Simulation summary

Formula, Space group, Case, Theory, Calculated band-gap energy [eV], experiment
Ga₃ScC₃ (112̄0) surface, "P6̄m2, hexagonal", 6.9 Å slab, DFT (PBEsol), 0.31, -
orthorhombic tin selenide, "Pnma, orthorhombic", "freestanding sheet, 2-layer stack", HSE06@PBE, 1.28, "SnSe (alpha phase, Pnma): band gap = 1.4 eV (few layers, film, 6 layers, 4.2 K, scanning tunneling spectroscopy)"
L12 FeNi₃ (111) surface, "Pm3̄m, cubic", 8.1 Å slab, r2SCAN meta-GGA, 0.00, -
LiNbO3, -, "(10-11) film, about 9 Å thick, with S for the outermost O", r2SCAN meta-GGA, 2.84, -
titanium nitride (001) surface, -, 8.4 Å slab, DFT (PBE), 0.00, "bulk TiN (rock-salt (B1), Fm-3m): band gap = 0 eV (a metal, no gap)"
SnGeS₂, "Cm, monoclinic", -, HSE03, 0.36, -
gallium arsenide, -, "(101̄0) slab, ~10 Å thick, outermost As replaced by N", HSE06@PBE, 0.48, -
lithium hydroxide, "P4/nmm, tetragonal", "freestanding sheet, 4-layer stack", HSE06+D4, 5.33, -